Relaxed structures from a DFT study of interstitial Ta in BeO (P63mc)

They can include metastable forms and reference structures, such as a clean host or a free molecule. Learned potentials proposed many of the starting structures, and made any amorphous part.

A periodic cell (Be52O52Ta, charge +4, net moment 1 μB), relaxed in r2SCAN with forces of up to 0.58 eV/Å left:
105
Lattice="6.7271 6.991 0 -2.6908 9.3213 0 4.0363 2.3303 8.741" pbc="T T T"
Be 1.358 3.896 0.028
Be 0.006 6.197 0.022
Be 2.679 6.225 0.024
Be 1.359 8.549 0.028
Be 3.977 8.601 0.034
Be 2.687 10.877 0.027
Be 5.37 10.885 0.02
Be 4.038 13.127 0.04
Be 1.344 13.193 0.03
Be 0.055 10.897 0.06
Ta 6.661 6.962 0.738
O 1.342 3.876 1.67
O 4.033 3.889 1.688
O -0.001 6.219 1.655
O 2.701 6.215 1.663
O 1.337 8.542 1.67
O 4.042 8.553 1.675
O -0.008 10.865 1.708
O 2.684 10.877 1.688
O 5.388 10.873 1.66
O 4.032 13.205 1.687
O 5.372 6.213 1.925
O -1.355 8.535 1.891
O 6.719 8.537 1.885
Be 2.682 3.123 2.205
Be 1.342 5.443 2.191
Be 0.048 7.726 2.232
Be 2.673 7.759 2.198
Be 1.36 10.081 2.207
Be 4.038 10.127 2.2
Be 6.728 10.154 2.225
Be 2.674 12.415 2.204
Be 5.412 12.409 2.201
Be 3.963 5.41 2.251
Be -1.229 10.161 2.433
Be 5.237 7.921 2.459
Be 4.095 14.562 2.461
O 1.341 5.446 3.833
O 2.693 7.769 3.836
O 5.387 12.427 3.844
O 2.698 3.107 3.902
O 4.023 5.435 3.896
O 0.008 7.75 3.868
O 1.348 10.099 3.904
O 4.041 10.095 3.863
O 6.728 10.115 3.858
O 2.691 12.424 3.904
O 5.358 7.788 3.967
O 8.094 7.777 3.985
O 4.042 14.724 3.971
Be 4.037 3.909 4.316
Be 2.717 10.857 4.294
Be 1.312 3.923 4.351
Be 2.659 6.227 4.369
Be 5.382 6.216 4.428
Be 1.345 8.494 4.356
Be 3.994 8.542 4.427
Be 6.71 8.59 4.43
Be 0.01 10.882 4.376
Be 5.402 10.889 4.371
Be 4.082 13.173 4.422
Be 6.732 13.195 4.393
Be 5.411 15.498 4.438
O 2.661 6.249 6.014
O 5.411 6.237 6.05
O 1.332 8.507 6.004
O 4.024 8.515 6.043
O 5.421 10.883 6.017
O 8.05 10.911 6
O 4.067 13.19 6.045
O 6.722 13.203 6.049
O 4.046 3.925 6.107
O 9.401 8.54 6.116
O 6.696 8.572 6.051
O 2.727 10.853 6.105
O 5.375 15.495 6.056
Be 2.61 3.173 6.326
Be 1.349 9.996 6.326
Be 2.763 12.459 6.329
Be 4.028 5.672 6.481
Be 7.881 7.657 6.494
Be 4.239 9.993 6.483
Be 2.668 7.77 6.583
Be 5.379 7.774 6.6
Be 6.741 10.121 6.582
Be 5.416 12.422 6.59
Be 8.054 12.46 6.57
Be 4.04 14.736 6.597
Be 6.717 14.726 6.586
Be 4.028 4.065 7.767
Be 9.283 8.471 7.781
Be 2.84 10.771 7.768
O 4.033 5.516 8.136
O 8.022 7.735 8.146
O 4.109 10.065 8.136
O 9.421 10.136 8.065
O 2.653 12.402 8.123
O 8.101 17.075 8.071
O 6.719 5.41 8.243
O 2.679 7.778 8.227
O 5.386 7.768 8.233
O 6.751 10.111 8.229
O 5.371 12.425 8.242
O 8.071 12.436 8.226
O 6.729 14.764 8.24

A periodic cell (Be52O52Ta, charge -5), relaxed in r2SCAN with forces of up to 0.35 eV/Å left:
105
Lattice="6.7271 6.991 0 -2.6908 9.3213 0 4.0363 2.3303 8.741" pbc="T T T"
Be 0.066 6.143 0.007
Be 1.456 8.465 0.016
Be 4.081 8.638 0.005
Be -0.224 10.251 0.026
Be 2.617 10.854 0.026
Ta 4.242 16.16 0.397
O 2.704 6.209 1.643
O 1.34 3.899 1.666
O 4.021 3.899 1.671
O -0.003 6.184 1.67
O 1.341 8.49 1.675
O 4.038 8.571 1.66
O 6.684 8.634 1.737
O -0.013 10.846 1.7
O 2.665 10.841 1.704
O 5.358 10.911 1.668
O 4.03 13.155 1.812
O 5.392 6.28 1.936
O 5.291 15.515 2.14
Be 2.689 3.094 2.157
Be 1.351 5.447 2.2
Be 4.057 5.452 2.208
Be -0.065 7.741 2.205
Be 2.71 7.753 2.167
Be 1.311 10.062 2.178
Be 4.025 10.116 2.186
Be 6.719 10.16 2.213
Be 2.687 12.424 2.168
Be 5.35 12.442 2.238
Be 5.338 7.813 2.298
Be -1.293 10.109 2.33
Be 3.985 14.648 2.362
O 2.674 3.122 3.8
O 1.35 5.444 3.839
O 4.011 5.446 3.848
O -0.029 7.695 3.825
O 2.762 7.742 3.751
O 1.277 10.036 3.79
O 4.048 10.09 3.799
O 6.733 10.132 3.844
O 2.645 12.409 3.825
O 5.391 7.815 3.911
O 8.05 7.827 3.928
O 5.373 12.411 3.869
O 3.97 14.699 3.992
Be 1.337 8.436 4.31
Be 2.625 10.835 4.271
Be 1.358 3.906 4.396
Be 4.023 3.888 4.394
Be 2.684 6.221 4.403
Be 5.361 6.21 4.42
Be 4.023 8.557 4.4
Be 6.72 8.585 4.425
Be -0.004 10.907 4.404
Be 5.379 10.886 4.38
Be 5.37 15.498 4.387
Be 3.989 13.159 4.463
Be 6.707 13.2 4.472
O 1.413 8.059 5.728
O 2.622 10.757 5.773
O 3.969 3.962 5.941
O 2.723 6.151 6.025
O 5.373 6.243 6.032
O 4.034 8.518 5.993
O 6.703 8.574 6.041
O 9.327 8.71 5.968
O 5.418 10.836 5.968
O 8.049 10.911 6.015
O 6.666 13.074 6.04
O 4.057 13.205 6.041
O 5.389 15.57 5.991
Be 4.052 5.441 6.528
Be 2.685 7.75 6.494
Be 8.071 7.781 6.503
Be 4.032 10.248 6.524
Be 2.734 3.214 6.574
Be 5.365 7.785 6.581
Be 6.749 10.12 6.564
Be 5.32 12.38 6.637
Be 8.026 12.47 6.56
Be 4.057 14.746 6.609
Be 6.857 15.003 6.707
Be 1.409 10.576 6.787
Be 2.92 12.153 6.881
O 7.495 16.297 7.351
O 5.213 3.823 8.116
O 4.468 9.81 8.128
O 6.694 5.602 8.167
O 3.943 5.813 8.204
O 7.991 7.733 8.159
O 5.452 7.755 8.226
O 2.692 7.896 8.187
O 6.879 10.101 8.221
O 9.464 10.502 8.175
O 8.045 12.525 8.234
O 6.464 14.556 8.246
Be 3.291 10.726 8.252
O 5.448 12.295 8.285
Be 6.79 17.185 8.302
Be 3.929 4.386 8.632
Be 8.444 16.146 8.608
Be 5.426 6.26 8.712
Be 6.778 8.542 8.727
Be 9.305 13.409 8.737
Be 5.313 15.428 8.734

A periodic cell (Be52O52Ta, charge -4, net moment 1 μB), relaxed in r2SCAN with forces of up to 0.29 eV/Å left:
105
Lattice="6.7271 6.991 0 -2.6908 9.3213 0 4.0363 2.3303 8.741" pbc="T T T"
Be 4.054 8.644 0.011
Be 2.571 10.84 0.013
Be 5.241 11.089 -0.001
Be 1.292 13.118 0.005
Be -0.243 10.285 0.125
Ta 4.257 16.19 0.379
O -0.01 6.207 1.637
O 2.701 6.21 1.638
O 1.322 8.49 1.646
O 1.339 3.901 1.664
O 4.031 3.898 1.681
O 4.025 8.572 1.657
O 6.665 8.65 1.744
O -0.005 10.841 1.719
O 2.653 10.828 1.695
O 5.351 10.918 1.669
O 4.02 13.161 1.799
O 5.375 6.286 1.929
O 5.298 15.519 2.099
Be 2.696 3.103 2.162
Be 4.051 5.448 2.213
Be 1.346 5.451 2.183
Be -0.063 7.743 2.212
Be 2.697 7.751 2.152
Be 1.324 10.056 2.204
Be 4.019 10.116 2.185
Be 6.718 10.176 2.228
Be 2.688 12.407 2.175
Be 5.344 12.453 2.227
Be 5.327 7.816 2.293
Be -1.294 10.106 2.342
Be 3.979 14.658 2.347
O 2.755 7.726 3.74
O 2.693 3.126 3.814
O 1.351 5.44 3.825
O -0.012 7.693 3.826
O 1.312 10.039 3.823
O 4.066 10.068 3.803
O 4.023 5.421 3.867
O 5.406 7.798 3.901
O 8.065 7.824 3.936
O 6.743 10.128 3.852
O 2.665 12.374 3.861
O 5.375 12.408 3.865
O 3.985 14.687 3.991
Be 1.347 8.434 4.323
Be 2.671 10.798 4.347
Be 1.369 3.904 4.392
Be 4.05 3.866 4.396
Be 2.686 6.205 4.39
Be 5.376 6.198 4.416
Be 4.033 8.512 4.354
Be 6.73 8.577 4.422
Be 0.017 10.904 4.405
Be 5.393 10.884 4.37
Be 5.386 15.493 4.382
Be 4 13.145 4.471
Be 6.717 13.19 4.454
O 1.416 8.048 5.744
O 2.756 10.653 5.879
O 4.06 3.92 6.003
O 2.731 6.117 6.014
O 5.395 6.218 6.034
O 4.071 8.433 5.958
O 6.725 8.566 6.039
O 9.362 8.714 5.971
O 5.413 10.828 5.966
O 8.071 10.905 6.019
O 6.673 13.059 6.023
O 5.399 15.563 5.982
O 4.034 13.172 6.088
Be 4.118 9.982 6.379
Be 2.683 7.711 6.492
Be 8.098 7.776 6.511
Be 2.732 3.2 6.605
Be 4.061 5.469 6.563
Be 5.412 7.744 6.577
Be 6.763 10.114 6.559
Be 5.356 12.399 6.597
Be 8.031 12.462 6.563
Be 4.085 14.764 6.625
Be 6.854 15.01 6.713
Be 1.439 10.569 6.802
Be 2.652 12.501 6.844
O 7.472 16.301 7.359
O 4.396 9.873 7.985
O 5.236 3.951 8.223
O 6.706 5.678 8.16
O 3.919 5.837 8.203
O 5.431 7.8 8.221
O 7.994 7.77 8.165
O 2.679 7.899 8.17
O 6.839 10.115 8.216
O 9.459 10.521 8.193
Be 3.189 10.692 8.179
O 5.348 12.296 8.237
O 8.012 12.523 8.232
O 6.455 14.547 8.237
Be 6.785 17.209 8.318
Be 8.417 16.121 8.612
Be 3.902 4.43 8.732
Be 5.418 6.285 8.717
Be 4.076 8.507 8.709
Be 6.771 8.554 8.728
Be 5.449 10.806 8.721

A periodic cell (Be52O52Ta, charge +5), relaxed in r2SCAN with forces of up to 0.22 eV/Å left:
105
Lattice="6.7271 6.991 0 -2.6908 9.3213 0 4.0363 2.3303 8.741" pbc="T T T"
Be 0.002 1.598 0.034
Be 1.373 3.87 0.018
Be 2.695 6.24 0.038
Be 4.014 8.578 0.045
Be 5.427 10.728 0.026
Be 0.044 10.923 0.048
Be 1.399 8.566 0.076
Be 2.726 10.875 0.062
Be 1.317 13.194 0.126
Be 5.317 6.423 0.181
Ta 4.933 13.523 0.495
O -1.411 8.442 1.609
O 1.323 3.897 1.656
O 4.007 3.895 1.71
O -0.202 6.212 1.727
O 2.659 6.213 1.661
O 5.338 6.254 1.748
O 1.303 8.533 1.709
O 6.712 8.544 1.686
O 4.004 8.56 1.694
O -0.015 10.865 1.706
O 2.661 10.89 1.713
O 5.349 10.897 1.674
O 3.932 13.202 1.997
Be 2.652 3.123 2.228
Be 1.352 5.409 2.196
Be 2.684 7.759 2.221
Be 1.323 10.099 2.212
Be 4.007 10.09 2.225
Be 6.739 10.092 2.212
Be -1.369 10.17 2.226
Be 3.987 5.442 2.262
Be 0.001 7.771 2.278
Be 5.343 7.823 2.259
Be 2.552 12.39 2.318
Be 3.913 14.904 2.426
Be 5.463 12.233 2.507
O 1.317 5.438 3.832
O 8.058 7.751 3.842
O 6.717 10.103 3.849
O 2.663 3.112 3.865
O 4.022 5.43 3.873
O -0.021 7.753 3.884
O 2.69 7.763 3.89
O 5.365 7.775 3.892
O 4.051 10.096 3.878
O 2.662 12.446 3.913
O 1.344 10.1 3.988
O 5.373 12.395 4.003
O 4.031 14.789 3.955
Be 1.332 8.478 4.317
Be -0.08 10.918 4.325
Be 2.779 10.94 4.343
Be 1.327 3.888 4.402
Be 4.002 3.889 4.425
Be 2.677 6.17 4.371
Be 5.343 6.209 4.431
Be 4.044 8.546 4.355
Be 6.712 8.565 4.354
Be 6.735 13.175 4.435
Be 5.38 15.542 4.427
Be 5.403 10.835 4.467
Be 4.019 13.218 4.471
Be 1.399 10.152 5.799
O 2.683 6.173 6.005
O 5.398 6.176 6.048
O 6.747 8.566 5.996
O 2.725 10.92 5.998
O 4.021 3.872 6.058
O 4.073 8.546 6.138
O 9.418 8.505 6.059
O 1.333 8.564 6.06
O 5.385 10.864 6.098
O 8.073 10.86 6.056
O 4.057 13.216 6.09
O 6.745 13.173 6.072
O 5.431 15.552 6.088
Be 2.67 7.686 6.388
Be 5.536 7.674 6.454
Be 8.007 7.815 6.466
Be 4.023 10.184 6.472
Be 6.733 14.649 6.496
Be 2.692 3.127 6.6
Be 4.041 5.412 6.57
Be 6.741 10.114 6.591
Be 5.385 12.422 6.611
Be 8.086 12.391 6.586
Be 2.689 12.489 6.555
Be 4.057 14.741 6.612
Be 6.924 16.414 7.593
Be 4.273 8.491 7.845
O 2.9 7.598 8.049
O 5.536 7.726 8.13
O 4.072 5.426 8.226
O 8.221 7.762 8.209
O 3.914 10.036 8.221
O 6.72 10.091 8.247
O 8.079 12.449 8.248
O 2.721 12.541 8.215
O 6.864 14.925 8.243
O 6.788 5.451 8.258
O 9.405 10.157 8.258
O 5.404 12.437 8.271
O 8.058 17.258 8.298
Be 2.745 11.139 8.696

A periodic cell (Be52O52Ta, charge +3, net moment 2 μB), relaxed in r2SCAN with forces of up to 0.20 eV/Å left:
105
Lattice="6.7271 6.991 0 -2.6908 9.3213 0 4.0363 2.3303 8.741" pbc="T T T"
O 4.048 8.184 1.483
O 2.39 11.064 1.491
O 1.414 3.89 1.636
O 4.029 3.943 1.628
O 2.672 6.161 1.618
O 5.433 6.151 1.626
O 0.059 6.293 1.638
O -1.332 8.555 1.633
O 1.384 8.589 1.616
O 6.685 8.568 1.63
O -0.082 10.9 1.619
O 5.717 11.066 1.597
O 4.069 13.161 1.631
Ta 4.069 10.113 1.748
Be 2.647 7.633 2.062
Be 1.194 10.151 2.064
Be 2.717 3.138 2.163
Be 1.357 5.427 2.168
Be 4.044 5.45 2.16
Be 5.457 7.642 2.167
Be 0.009 7.804 2.16
Be -1.374 10.099 2.16
Be 6.888 10.098 2.203
Be 2.645 12.559 2.168
Be 5.481 12.563 2.202
Be 4.072 14.741 2.162
Be 2.72 9.342 3.475
O 2.718 3.114 3.821
O 1.363 5.455 3.834
O 4.039 5.473 3.819
O -0.007 7.768 3.824
O 2.708 7.841 3.816
O 5.425 7.754 3.808
O 8.099 7.775 3.808
O 1.417 10.087 3.809
O 6.753 10.105 3.83
O 5.403 12.435 3.83
O 2.703 12.474 3.808
O 4.056 14.76 3.808
O 4.018 10.088 3.94
Be 1.375 3.898 4.369
Be 4.035 3.927 4.357
Be 2.704 6.177 4.38
Be 5.414 6.19 4.361
Be 6.773 8.545 4.361
Be -0.031 10.914 4.367
Be 5.458 10.914 4.399
Be 4.064 13.242 4.363
Be 6.74 13.202 4.374
Be 5.366 15.548 4.355
Be 1.197 8.474 4.48
Be 4.227 8.452 4.506
Be 2.699 11.089 4.511
O 4.057 3.902 5.986
O 2.698 6.231 6.02
O 5.404 6.223 5.993
O 4.072 8.539 6.044
O 6.744 8.545 5.99
O 9.442 8.545 5.979
O 1.355 8.556 6.02
O 2.698 10.911 6.049
O 5.397 10.885 5.999
O 8.091 10.892 6.023
O 4.044 13.22 5.993
O 6.747 13.214 6.029
O 5.393 15.549 5.988
Be 2.732 3.106 6.505
Be 4.078 5.44 6.517
Be 2.709 7.787 6.549
Be 8.089 7.776 6.529
Be 6.73 10.087 6.51
Be 5.37 12.437 6.514
Be 8.085 12.436 6.505
Be 4.056 14.772 6.532
Be 6.715 14.787 6.538
Be 5.427 7.752 6.572
Be 1.351 10.119 6.568
Be 4.059 10.117 6.561
Be 2.702 12.475 6.572
O 6.707 10.077 8.143
O 9.466 10.07 8.135
O 5.35 12.434 8.146
O 4.085 5.437 8.159
O 6.755 5.45 8.178
O 2.722 7.806 8.171
O 5.393 7.761 8.195
O 8.087 7.788 8.173
O 4.05 10.118 8.186
O 2.689 12.444 8.195
O 6.734 14.814 8.152
O 8.097 17.087 8.191
O 8.082 12.433 8.328
Be 2.869 6.311 8.608
Be 8.095 10.696 8.565
Be 6.585 13.314 8.576
Be 4.046 3.887 8.702
Be 5.432 6.217 8.722
Be 6.729 8.514 8.696
Be 9.449 8.518 8.71
Be 4.077 8.585 8.722
Be 2.702 10.889 8.72
Be 5.382 10.887 8.664
Be 4.002 13.231 8.696
Be 5.38 15.578 8.711
Be 8.095 15.55 8.71

A periodic cell (Be52O52Ta, charge +2, net moment 3 μB), relaxed in r2SCAN:
105
Lattice="6.7271 6.991 0 -2.6908 9.3213 0 4.0363 2.3303 8.741" pbc="T T T"
O 3.971 8.112 1.502
O 2.308 11.082 1.492
O 5.672 11.092 1.511
O 1.377 3.848 1.627
O 3.978 3.928 1.639
O 2.622 6.128 1.642
O 5.404 6.114 1.627
O 0.032 6.274 1.641
O -1.355 8.513 1.637
O 6.725 8.481 1.591
O 1.363 8.569 1.638
O -0.106 10.856 1.635
O 4.028 13.151 1.637
Ta 3.987 10.074 1.863
Be 5.391 7.631 2.029
Be 6.794 10.081 2.022
Be 2.677 3.09 2.166
Be 1.315 5.39 2.168
Be 3.995 5.425 2.167
Be 2.601 7.621 2.169
Be 0.003 7.784 2.169
Be -1.376 10.05 2.157
Be 1.199 10.118 2.163
Be 2.596 12.518 2.165
Be 5.446 12.528 2.168
Be 4.043 14.711 2.165
Be 5.401 9.272 3.456
O 2.67 3.078 3.828
O 1.313 5.388 3.836
O 4.018 5.428 3.829
O 2.655 7.719 3.831
O 8.087 7.721 3.827
O -0.004 7.75 3.825
O 5.379 7.781 3.846
O 1.353 10.085 3.808
O 2.681 12.398 3.809
O 5.377 12.435 3.83
O 4.021 14.741 3.818
O 6.682 10.031 3.853
O 4.093 10.033 4.015
Be 1.366 3.869 4.383
Be 4.016 3.863 4.355
Be 5.369 6.143 4.372
Be 2.655 6.155 4.376
Be 1.312 8.53 4.358
Be 0.009 10.85 4.364
Be 2.634 10.884 4.408
Be 4.009 13.204 4.358
Be 6.734 13.207 4.375
Be 5.381 15.487 4.362
Be 3.88 8.415 4.519
Be 6.878 8.411 4.502
Be 5.381 11.025 4.512
O 4.022 3.857 5.987
O 2.658 6.18 6.031
O 5.367 6.193 5.995
O 1.332 8.532 5.989
O 6.723 8.504 6.043
O 9.406 8.511 5.999
O 2.671 10.856 6.017
O 8.05 10.851 6.025
O 4.014 13.189 5.991
O 6.717 13.187 6.029
O 5.363 15.515 5.997
O 4.01 8.497 6.064
O 5.374 10.878 6.056
Be 2.693 3.067 6.518
Be 4.028 5.4 6.521
Be 1.332 10.073 6.55
Be 2.675 12.411 6.54
Be 4.026 14.736 6.538
Be 6.712 14.764 6.521
Be 2.644 7.746 6.561
Be 5.363 7.72 6.579
Be 8.081 7.728 6.574
Be 4.009 10.084 6.574
Be 6.704 10.067 6.557
Be 5.346 12.437 6.559
Be 8.045 12.404 6.553
O 9.418 10.044 8.15
O 6.702 14.788 8.148
O 4.046 5.399 8.156
O 6.718 5.415 8.182
O 5.354 7.73 8.2
O 2.672 7.78 8.165
O 8.051 7.754 8.197
O 6.671 10.048 8.161
O 4.021 10.088 8.197
O 2.669 12.399 8.172
O 5.32 12.411 8.164
O 8.065 17.06 8.188
O 8.037 12.408 8.316
Be 8.043 10.704 8.627
Be 6.565 13.281 8.63
Be 9.512 13.257 8.634
Be 4.026 3.842 8.669
Be 5.393 6.186 8.71
Be 4.03 8.55 8.728
Be 6.689 8.497 8.731
Be 9.416 8.484 8.708
Be 2.674 10.852 8.722
Be 5.358 10.866 8.713
Be 3.98 13.188 8.72
Be 5.349 15.538 8.726
Be 8.055 15.518 8.713

A periodic cell (Be52O52Ta, charge +1, net moment 2 μB), relaxed in r2SCAN with forces of up to 0.15 eV/Å left:
105
Lattice="6.7271 6.991 0 -2.6908 9.3213 0 4.0363 2.3303 8.741" pbc="T T T"
Be 0.017 4.678 1.255
O 4.021 3.904 1.649
O 5.372 6.238 1.644
O -1.341 8.522 1.637
O 1.34 8.548 1.646
O 6.732 8.534 1.63
O 4.029 8.577 1.644
O -0.025 10.894 1.635
O 2.679 10.892 1.636
O 4.011 13.229 1.636
O 1.32 3.937 1.749
O 2.712 6.239 1.663
O 0.018 6.171 1.753
O 5.412 10.918 1.852
Be 2.702 3.104 2.182
Be 4.05 5.451 2.185
Be 0 7.79 2.181
Be 2.69 7.796 2.186
Be 5.365 7.773 2.167
Be -1.331 10.074 2.171
Be 1.327 10.111 2.166
Be 3.995 10.108 2.215
Be 2.665 12.44 2.172
Be 4.025 14.787 2.173
Be 1.487 5.533 2.345
Be 6.728 9.953 2.328
Be 5.243 12.525 2.335
O 2.677 3.103 3.81
O 4.029 5.446 3.841
O -0.015 7.779 3.812
O 2.685 7.772 3.841
O 5.383 7.785 3.8
O 8.067 7.765 3.808
O 1.332 10.115 3.802
O 4.016 10.106 3.839
O 2.688 12.43 3.81
O 4.032 14.765 3.81
O 1.362 5.464 3.913
O 6.726 10.083 3.886
O 5.348 12.459 3.898
Be 4.027 3.857 4.321
Be 5.396 6.233 4.321
Be 1.315 8.572 4.328
Be 4.042 8.559 4.343
Be 1.352 3.871 4.383
Be 2.711 6.235 4.412
Be 6.736 8.525 4.379
Be -0.012 10.875 4.355
Be 2.673 10.877 4.363
Be 5.359 10.88 4.396
Be 3.994 13.231 4.398
Be 6.701 13.245 4.387
Be 5.372 15.544 4.359
O 4.029 3.82 5.931
O 5.416 6.229 5.939
O 1.284 8.584 5.94
O 4.054 8.563 5.966
O 6.744 8.551 5.982
O 9.398 8.56 5.998
O 2.684 10.858 6.004
O 5.373 10.886 6.024
O 8.053 10.859 5.996
O 3.997 13.219 6.024
O 6.673 13.236 5.998
O 5.371 15.549 6.002
O 2.685 6.21 6.104
Be 4.173 5.336 6.393
Be 2.651 7.916 6.429
Be 2.675 3.113 6.525
Be 5.412 7.779 6.478
Be 8.071 7.777 6.542
Be 1.313 10.128 6.534
Be 4.038 10.106 6.55
Be 6.708 10.082 6.549
Be 2.684 12.392 6.544
Be 7.923 12.374 6.5
Be 6.703 14.783 6.536
Be 5.333 12.44 6.56
Be 4.051 14.773 6.55
O 4.397 5.131 7.963
O 2.55 8.153 8.004
O 5.516 7.818 8.083
O 7.708 12.281 8.108
O 6.773 5.464 8.206
O 8.093 7.791 8.198
O 4.064 10.076 8.2
O 6.696 10.059 8.199
O 9.391 10.159 8.193
O 2.719 12.323 8.194
O 5.287 12.433 8.201
O 6.709 14.773 8.195
O 8.007 17.179 8.191
Ta 2.805 6.202 8.392
Be 5.377 6.265 8.59
Be 4.05 8.459 8.559
Be 4.111 3.751 8.709
Be 6.756 8.552 8.713
Be 9.391 8.593 8.728
Be 2.708 10.819 8.719
Be 7.974 10.836 8.736
Be 5.359 10.868 8.722
Be 3.996 13.212 8.719
Be 6.59 13.209 8.73
Be 5.378 15.561 8.728
Be 7.977 15.659 8.711

A periodic cell (Be52O52Ta, charge +1), relaxed in r2SCAN with forces of up to 0.55 eV/Å left:
105
Lattice="6.7271 6.991 0 -2.6908 9.3213 0 4.0363 2.3303 8.741" pbc="T T T"
Be 3.958 8.47 0.031
Be 2.57 10.886 0.026
Be -0.101 4.605 1.212
O 4.015 3.896 1.645
O 2.691 6.221 1.65
O 5.366 6.229 1.639
O -1.344 8.524 1.636
O 6.729 8.516 1.638
O -0.028 10.887 1.636
O 4.003 13.235 1.639
O 1.288 3.917 1.684
O -0.003 6.156 1.681
O 1.337 8.546 1.65
O 4.021 8.549 1.664
O 2.662 10.89 1.657
O 5.367 10.893 1.879
Be 2.692 3.095 2.179
Be 4.042 5.445 2.177
Be -0.008 7.79 2.182
Be 2.682 7.782 2.191
Be 5.364 7.76 2.173
Be -1.338 10.073 2.178
Be 1.32 10.109 2.18
Be 3.984 10.095 2.22
Be 2.659 12.438 2.179
Be 4.021 14.787 2.175
Be 1.451 5.504 2.298
Be 6.677 9.933 2.316
Be 5.209 12.492 2.325
O 2.669 3.107 3.803
O 4.032 5.442 3.823
O -0.012 7.766 3.807
O 2.682 7.772 3.832
O 5.386 7.78 3.802
O 8.068 7.76 3.819
O 1.326 10.114 3.812
O 4.01 10.105 3.848
O 2.688 12.432 3.813
O 4.036 14.763 3.81
O 1.352 5.451 3.878
O 6.725 10.077 3.883
O 5.353 12.459 3.893
Be 4.024 3.861 4.318
Be 5.398 6.23 4.318
Be 1.317 8.567 4.326
Be 4.044 8.558 4.337
Be 1.345 3.872 4.38
Be 2.711 6.233 4.386
Be 6.732 8.52 4.387
Be -0.015 10.877 4.359
Be 2.671 10.878 4.368
Be 5.36 10.877 4.393
Be 3.998 13.231 4.398
Be 6.708 13.232 4.385
Be 5.376 15.537 4.361
O 4.028 3.821 5.93
O 5.43 6.234 5.932
O 1.29 8.588 5.94
O 2.731 6.234 6.037
O 6.738 8.543 6.004
O 4.073 8.575 5.952
O 9.397 8.563 6.002
O 2.686 10.865 6.009
O 5.383 10.893 6.024
O 8.055 10.867 6.002
O 4.008 13.219 6.024
O 6.698 13.225 6.007
O 5.388 15.542 6.005
Be 4.17 5.335 6.389
Be 2.661 7.941 6.421
Be 2.678 3.119 6.535
Be 5.397 7.773 6.486
Be 8.075 7.772 6.544
Be 1.317 10.132 6.537
Be 4.046 10.118 6.543
Be 2.683 12.404 6.546
Be 7.956 12.377 6.518
Be 4.059 14.773 6.542
Be 6.728 14.775 6.541
Be 6.711 10.082 6.553
Be 5.348 12.442 6.559
O 4.425 5.196 7.944
O 2.662 8.236 7.982
O 5.403 7.767 8.129
O 6.808 5.455 8.201
O 8.076 7.782 8.199
O 6.693 10.042 8.205
O 4.082 10.148 8.199
O 9.398 10.159 8.196
O 7.745 12.262 8.202
O 2.711 12.362 8.195
O 5.316 12.446 8.203
O 6.761 14.766 8.2
O 8.013 17.182 8.192
Ta 2.722 6.236 8.277
Be 5.435 6.191 8.647
Be 4.095 3.818 8.719
Be 6.719 8.525 8.713
Be 4.048 8.607 8.651
Be 9.392 8.592 8.727
Be 2.699 10.859 8.718
Be 5.384 10.897 8.73
Be 4.008 13.207 8.718
Be 5.409 15.556 8.73
Be 8.037 15.656 8.722

A periodic cell (Be52O52Ta, net moment 1 μB), relaxed in r2SCAN with forces of up to 0.81 eV/Å left:
105
Lattice="6.7271 6.991 0 -2.6908 9.3213 0 4.0363 2.3303 8.741" pbc="T T T"
Be -0.008 6.202 0.029
Be 2.711 6.207 0.043
Be -1.347 8.53 0.025
Be 1.351 8.501 0.024
Be 4.057 8.513 0.041
Be 2.742 10.828 0.045
Be 5.415 10.833 0.042
Be 4.079 13.167 0.045
Be 1.32 3.921 0.099
Be 5.408 6.177 0.052
Be 0.051 10.777 0.099
Be 1.422 13.196 0.098
Be -0.04 1.494 0.167
O 4.035 3.833 1.707
O 1.326 3.859 1.694
O -0.038 6.179 1.675
O 2.673 6.187 1.671
O 5.375 6.156 1.714
O -1.348 8.494 1.691
O 1.335 8.487 1.658
O 4.054 8.488 1.685
O 0.005 10.814 1.694
O 2.702 10.804 1.683
O 5.368 10.855 1.708
O 4.019 13.162 1.706
O 6.693 8.486 1.777
Be 2.634 3.037 2.166
Be 1.299 5.408 2.191
Be 4.005 5.408 2.209
Be -0.009 7.717 2.21
Be 2.692 7.745 2.181
Be -1.361 10.039 2.231
Be 1.335 10.023 2.194
Be 4.061 10.033 2.205
Be 6.691 10.063 2.239
Be 2.695 12.348 2.215
Be 5.372 7.681 2.3
Be 5.345 12.401 2.268
Be 4.043 14.714 2.258
O 2.535 2.99 3.774
O 3.776 5.31 3.802
O 1.231 5.386 3.815
O 2.69 7.749 3.816
O 1.288 9.979 3.825
O 4.056 9.994 3.841
O 2.513 12.215 3.834
O 0.032 7.701 3.856
O 5.391 7.659 3.942
O 8.063 7.732 3.87
O 6.666 10.072 3.876
O 5.306 12.411 3.923
O 4.13 14.761 3.878
Be 3.845 3.735 4.105
Be 2.493 6.242 4.251
Be 2.671 10.617 4.265
Be 1.266 3.843 4.384
Be 4.08 8.446 4.422
Be 1.356 8.476 4.401
Be 6.725 8.525 4.424
Be -0.029 10.81 4.385
Be 5.339 10.867 4.42
Be 6.681 13.16 4.426
Be 5.489 15.536 4.39
Be 5.638 6.154 4.703
Be 4.093 13.362 4.675
Be 3.833 5.307 5.444
Be 2.46 12.224 5.508
O 3.765 3.723 5.795
O 2.652 6.209 5.899
O 2.684 10.726 5.909
O 1.503 8.5 6.047
O 8.051 10.878 6.042
O 5.81 15.705 6.013
O 6.788 17.88 6.04
O 4.137 8.492 6.064
O 6.829 8.669 6.064
O 5.366 10.911 6.07
O 6.884 13.179 6.068
O 6.098 6.488 6.18
O 4.629 13.594 6.155
Be 2.808 7.7 6.569
Be 8.175 7.853 6.583
Be 1.379 10.048 6.573
Be 9.333 10.046 6.593
Be 4.042 10.097 6.569
Be 6.73 10.152 6.594
Be 8.153 12.399 6.579
Be 6.943 14.728 6.588
Be 5.533 7.854 6.652
Be 5.536 12.45 6.65
Be 4.657 15.042 6.689
Ta 5.362 4.629 6.834
O 2.726 7.714 8.229
O 4.029 10.084 8.216
O 6.742 10.087 8.247
O 9.422 10.056 8.247
O 8.12 12.391 8.241
O 8.089 17.05 8.232
O 6.8 5.425 8.312
O 8.098 7.745 8.251
O 5.398 7.779 8.283
O 5.43 12.385 8.28
O 6.777 14.72 8.257
O 4.055 5.37 8.401
O 2.67 12.42 8.387
